First-principles data

SSe2Sn3Te3 (#156) by DFT (LDA) (remark: doubtful: it relaxed to a cell whose proportions differ from the given one's by over 8%) → volume 26.3 Å³ per atom
Ba2ZnB2O6 (R-3m) by GW (G0W0@PBE) → computed band gap 5.72 eV
Ba2PbS3 (#164) by DFT (LDA) → volume 29.0 Å³ per atom
Co2PdSi2 (#127), (100) plane strained biaxially by -1.2% by DFT (r2SCAN) → lattice constant c 2.594 Å, density 8.185 g/cm³, mean distance to the nearest neighbour 2.356 Å, shortest distance from Si to its first shell of neighbours 2.320 Å, longest distance from Si to its first shell of neighbours 2.833 Å, strain normal to the (100) plane 1.050 %
Al5RuSc (#123) by rMS-RPBEl → density of states within about 0.2 eV of the Fermi level 0.371 states/eV per atom
Ga (gallium) (#223) by DFT (r2SCAN) → volume 18.3 Å³ per atom [experimental value: Ga (Cmcm): volume 18.68 Å³/atom (257 K, diffraction)]
Sn2Te3 (P1) by hybrid DFT (HSE06) → computed smallest direct gap 0.994 eV
S2Sc6Zn (#190) by WC → density of states within about 0.4 eV of the Fermi level 1.123 states/eV per atom
AuInSb (#216) by WC → volume 24.8 Å³ per atom
Al8As4GaInSb6 (#6) by PET-MAD-S 1.6 (machine-learned potential) → energy of formation -0.35 eV per atom
Cu3AgZn2Si2Te8 (C2), -0.5% biaxial strain in the (010) plane by ωB97X → computed smallest direct gap 5.182 eV, median energy of the optical transitions 9.104 eV
hcp tin (#194) by MS0 → volume 26.0 Å³ per atom [experimental value: Sn (I41/amd): volume 27.05 Å³/atom (diffraction)]
PbS5Sr4 (#87) by MS-PBEl (remark: doubtful: it includes the strain energy of another functional's geometry) → energy of formation -1.87 eV per atom
K2ZrTaO6 (Fm-3m), +0.75% biaxial strain in the (001) plane by hybrid DFT (HSE06) → volume 13.8 Å³ per atom
AgF (silver fluoride), 2D slab, ε_biax = +1% in plane by DFT (r2SCAN) → mean distance to the nearest neighbour 2.394 Å, height between the outermost atoms 2.787 Å, shortest distance from Ag to its first shell of neighbours 2.394 Å, longest distance from Ag to its first shell of neighbours 2.394 Å
GeSn4Te5 (#139), uniaxially strained by -1.5% along [001] by DFT (r2SCAN) → mean transverse strain 0.023 %
As2Sc3Se (#194), [0001] axis strained by +3%, remaining dimensions unchanged by DFT (r2SCAN) → mean distance to the nearest neighbour 2.731 Å, shortest distance from Se to its first shell of neighbours 2.873 Å, longest distance from Se to its first shell of neighbours 2.873 Å
MoReS4, 2D slab by DFT-PBEsol → work function 4.49 eV
B3Ga2N5 (#8), (010)-plane biaxial strain: +1.5%, cell clamped out of plane by DFT-PBEsol → mean electron mass 0.44 electron masses
C3Nb2Ta2Ti2 (#12) by MACE-MPA-0 (machine-learned potential) → energy of formation -0.61 eV per atom
BaGe2PdSi (#107), (001) plane strained biaxially by +1.5% by DFT (r2SCAN) → lattice constant a 4.613 Å, lattice constant c 10.08 Å, density 6.459 g/cm³, mean distance to the nearest neighbour 2.711 Å, shortest distance from Ge to its first shell of neighbours 2.573 Å, longest distance from Ge to its first shell of neighbours 2.694 Å
Co4N (tetracobalt nitride) (#221), (001)-plane biaxial strain: +2.25%, cell clamped out of plane by PBEsol+SOC → net moment 1.26 μB per atom
Cl6CrRbV (#163) by DFT (r2SCAN) → net moment 0.67 μB per atom
HfMoSe6Sn (#156) by r²SCAN+rVV10 → volume 23.9 Å³ per atom